Computed values

rock-salt AgCl [Fm-3m, No. 225] / PBEsol / V/N 20.2 Å^3/atom [experiment: volume = 21.33 Å³/atom (diffraction)]
Ta2Se5 [Cmmm, No. 65] / r²SCAN / V/N 28.3 Å^3/atom
Mo2F5 [C2/c, No. 15] / PET-OMat-S (machine-learned potential) (remark: not the ground state) / V/N 16.9 Å^3/atom
InGa4AlSb6 [Cm], +1.5% biaxial strain in the (001) plane / LDA / V/N 29.4 Å^3/atom
ordered CdBiS2I0.5Br0.5 [Cm, No. 8] / PBEsol / V/N 25.2 Å^3/atom
h-TiAl2, -2% strain applied along the [010] axis / EAM (force field) / V/N 16.5 Å^3/atom [experiment: unstrained TiAl2 (Cmmm): volume = 16.09 Å³/atom (diffraction)]
ordered Cd0.5Zn0.5S [P-4m2, No. 115] / PET-MAD-S 1.6+D3(BJ) (machine-learned potential) / V/N 21.9 Å^3/atom
TbFe4Al2 [P4_2/mnm, No. 136] / PBE / V/N 14.8 Å^3/atom
Ag3In4 [I4/mmm, No. 139], (001) biaxial strain, ε = -3% / PET-OMat-S (machine-learned potential) / V/N 21.5 Å^3/atom
Na2SrSiS4 [I-42m, No. 121] / r²SCAN / V/N 23.4 Å^3/atom
WMo2Si6 [C222, No. 21], -0.8% strain applied along the [001] axis / r²SCAN / V/N 13.3 Å^3/atom
tetragonal Zr2Fe, +1.5% strain applied along the [100] axis / LDA / V/N 17.5 Å^3/atom [experiment: unstrained Zr2Fe (I4/mcm): volume = 19.01 Å³/atom (diffraction)]
InGaAlAs3 [Imm2, No. 44], -0.5% strain applied along the [010] axis / PBE / V/N 25.5 Å^3/atom
RuCoGeAl [P4mm] / MACE-MPA-0 (machine-learned potential) / V/N 12.7 Å^3/atom
Cd3Mg3SSe5 [P3m1, No. 156] / PBE / V/N 27.7 Å^3/atom
Sn4GeSi7 [Cm, No. 8], +1% strain applied along the [010] axis / GFN1-xTB (tight binding) / V/N 25.1 Å^3/atom
Cu2ZnGeTe4 [I-4, No. 82] / LDA / V/N 26.3 Å^3/atom
GeSi5C5Sn [P3m1] / rev-vdW-DF2 / V/N 13.0 Å^3/atom
GeSi2O6 [C2], -3% biaxial strain in the (001) plane / PBEsol / V/N 12.4 Å^3/atom
ordered Na0.5Li0.5Ta0.5Nb0.5O3 [R3, No. 146], (10-10) biaxial strain, ε = +2% / PBE / V/N 12.0 Å^3/atom
InGa3N4 [P3m1], -0.5% biaxial strain in the (0001) plane / LDA / V/N 12.1 Å^3/atom
CuPt-ordered GaP0.5As0.5 / rSCAN / V/N 21.7 Å^3/atom
TiTaSiGe [Pmmm, No. 47], (001) biaxial strain, ε = -1.5% / PBEsol / V/N 15.3 Å^3/atom
SiGe7 [P3m1] / GFN1-xTB (tight binding) / V/N 24.0 Å^3/atom
Sn2F3I [Cmcm, No. 63] / LDA / V/N 20.8 Å^3/atom [experiment: volume = 22.97 Å³/atom (diffraction)]
Pd5AuSn2 [Amm2, No. 38], P = 12 GPa / optB88-vdW / V/N 15.9 Å^3/atom
WSSe [P-3m1], -0.75% uniaxial strain along [11-20] / CHGNet 0.3.0+D3(BJ) (machine-learned potential) / V/N 18.7 Å^3/atom
Ru5Ir3Ag2 [Cmmm, No. 65] / PET-OMat-S (machine-learned potential) / V/N 14.7 Å^3/atom
Ca2SbVO6 [I4/m, No. 87] / PET-OMat-S (machine-learned potential) / V/N 12.2 Å^3/atom
sillimanite (Al2SiO5), +2% strain applied along the [001] axis / PET-MAD-S 1.6 (machine-learned potential) / V/N 10.5 Å^3/atom [experiment: unstrained Al2SiO5 (Pnma): volume = 10.37 Å³/atom (diffraction)]
Ni / PBE / V/N 10.9 Å^3/atom [experiment: volume = 10.94 Å³/atom (diffraction)]
YGa3N4 [Pm, No. 6] / RPBE / V/N 13.8 Å^3/atom